Q: What does HSE06 give for a (100)-oriented surface of HfTiO4 [P21] (film thickness 4.9 Å)?
A: The ionisation energy is 8.42 eV.

Task: estimate the PBEsol result for Al6GaBP8 [F-43m].
Answer: crystallographic density Dx 2.650 g/cm^3, ⟨dNN⟩ 2.251 Å, a-axis length 10.71 Å, average nearest-neighbor distance around Ga (CN = 4) 2.318 Å and average nearest-neighbor distance around B (CN = 4) 2.096 Å

Q: What does PBE+D3(BJ) give for neutral V(Cl) (site 1 of 2) in AlCl3 [C2/m] (biaxial ε∥ = -1.5% on (001), 32 atoms/cell)?
A: The total magnetic moment per cell is 1 μB and the highest spin moment of any atom is 0.091 μB.

Q: What does PBE give for a sheet of CdCl2-type CoCl2 [R-3m] (4 layers)?
A: The ionisation energy is 6.15 eV.

Task: estimate the PBEsol result for a neutral Pt-on-Si antisite (next to 7 Pd and 2 Pt) in PtPd5Si3 [Amm2] (36-atom cell).
Answer: density of states within about 0.4 eV of the Fermi energy 0.369 states/eV per atom

Q: What does LDA give for a nanosheet of W2S3Te [Pmn21] (3 ML) (remark: doubtful)?
A: The electron affinity is 5.87 eV.

Q: What does HSE06@PBE give for the (001) surface of KF [Fm-3m] (13.6 Å film)?
A: The electron affinity is 0.67 eV.

Task: estimate the r²SCAN result for a (110)-oriented surface of C [Fd-3m] (H-passivated thin film, t = 18.9 Å).
Answer: film thickness t between the outermost non-hydrogen atom centers 17.59 Å and d_min (non-H atoms only) 1.522 Å

Task: estimate the SCAN result for a (110)-oriented surface of zinc-blende BP (film thickness 11.3 Å) (remark: doubtful: it includes the strain energy of another functional's geometry).
Answer: surface formation energy 2.15 J/m^2

Q: What does PBEsol give for a (110)-oriented film of MnCoPtNi (roughly 8 angstroms thick, using the ordered phase's crystallographic axes, outermost manganese atoms replaced by tungsten)?
A: The electron work function is 5.27 eV.

Task: estimate the HSE06@PBE result for a sheet of WMoTe4 [Cm] (4 layers) (remark: doubtful).
Answer: ionisation energy 4.89 eV

Task: estimate the rSCAN result for neutral P(i) in Al3P2As [P3m1] (biaxially strained by -1.2% in the (0001) plane ({111} in cubic notation), cell of 24 atoms, elemental reference states) (remark: doubtful: it includes the strain energy of another functional's geometry).
Answer: E_form 3.77 eV

Task: estimate the LDA result for neutral B(i) in post-perovskite CaIrO3 (30-site supercell, all Δμ = 0 relative to the elemental phases) (remark: doubtful: it includes the strain energy of another functional's geometry).
Answer: E_form -1.16 eV

Q: What does PBE+D3(BJ) give for a nanosheet of GaSbSe2Te [R3m] (3 ML)?
A: The cleaving energy is 0.40 J/m^2.

Q: What does LDA give for Al(Ge) (6-fold site) in Ge3Si3N8 [Imm2] (1 in every 6 substituted) (remark: doubtful: it includes the strain energy of another functional's geometry)?
A: The substitution energy is -1.43 eV.

Q: What does LDA give for a sheet of Ga4Se3S [Cm] (2 layers) (remark: doubtful)?
A: The ionisation energy is 5.47 eV.

Task: estimate the r2SCAN+D3(BJ) result for CuSe [P4/nmm].
Answer: mean atomic volume 18.6 Å^3/atom
When CuSe (P63/mmc) is measured, the volume is 19.31 Å³/atom (diffraction).

Task: estimate the PBE result for a (110)-oriented surface of PtPdAuIn [Pmm2] (film thickness 4.8 Å).
Answer: density of states within about 0.2 eV of the Fermi energy 0.367 states/eV per atom

Task: estimate the revPBE+D3(BJ) result for a sheet of In4Te3S (remark: doubtful).
Answer: ionisation energy 5.14 eV

Task: estimate the MACE-MPA-0 (machine-learned potential) result for YLu3O3S3 [Pm].
Answer: mean atomic volume 19.0 Å^3/atom

Q: What does vdW-DF-cx give for a (010)-oriented surface of FeNiB [Ima2] (film thickness 10.0 Å)?
A: The calculated energy gap is 0.00 eV.

Q: What does PBE0@PBE give for Zr2Se3S [Cm] (remark: doubtful: the step to a band edge, which was taken from another method's bands, may not hold here)?
A: The calculated energy gap is 1.56 eV.

Task: estimate the PET-OMat-S (machine-learned potential) result for Cd2HgSe2S [P3m1].
Answer: single-crystal elastic constant C44 13.62 GPa, maximum zone-centre vibrational frequency of the computational cell 263.2 cm⁻¹, ΔH_mix relative to Cd2HgS3 (P3m1) and Cd2HgSe3 (P3m1) -1.495 meV atom⁻¹, ν (Hill average) 0.347, longitudinal sound velocity vl (polycrystalline) 3.351 km s⁻¹ and polycrystalline shear wave velocity 1.624 km s⁻¹

Task: estimate the HSE06 result for a (11-20)-oriented surface of MgZnSe2 [P3m1] (film thickness 8.2 Å).
Answer: calculated direct band gap 3.470 eV